Calculated properties

LaNiO3 (Pm-3m), at a pressure of 3 GPa
functional: DFT (LDA)
calculated band gap: 0.00 eV
expt.: LaNiO3 (phase not stated) at ambient pressure: band gap 0 eV (metallic, no gap)

CaLa2Se4 (I-42d)
functional: DFT (r2SCAN)
calculated band gap: 2.22 eV

GeSi5 (Pmma)
functional: GLLB-SC
calculated band gap: 0.99 eV

W2TeO9 (Cmmm), +4.5% shear strain between [100] and [001]
functional: HSE06@PBE
calculated band gap: 2.21 eV

Hf2VN3 (Immm), FM spin arrangement
functional: HSEsol
calculated band gap: 0.00 eV

ordered Mg0.5Zn0.5B2C2 (P2/m)
functional: DFT (PBE)
calculated band gap: 0.59 eV

Ge3ZrO8 (Amm2)
functional: DFT (LDA)
calculated band gap: 1.86 eV

GaAlO3 (R3c), at a pressure of 5 GPa
functional: rev-vdW-DF2
calculated band gap: 3.73 eV
expt.: GaAlO3 (alloy, R-3c): band gap 6.45 eV (film, XPS energy-loss onset)

ordered W0.5Mo0.5SSe (Pm), (001) plane strained biaxially by -0.5%
functional: DFT (PBEsol)
calculated band gap: 0.72 eV
expt.: W0.5Mo0.5SSe (alloy, P63/mmc): optical gap 1.74 eV (nanostructure, UV-Vis absorbance)

WTi3SSe7 (P3m1), at the lattice parameters of WMo3SSe7
functional: rev-vdW-DF2
calculated band gap: 0.00 eV

W3MoS8, sheet, +2% uniaxial strain in its plane, at right angles to a shortest lattice vector
functional: HSE06@PBE
calculated band gap: 2.29 eV

HfSnSiGeO8 (Imm2)
functional: HSE06@PBE
calculated band gap: 3.80 eV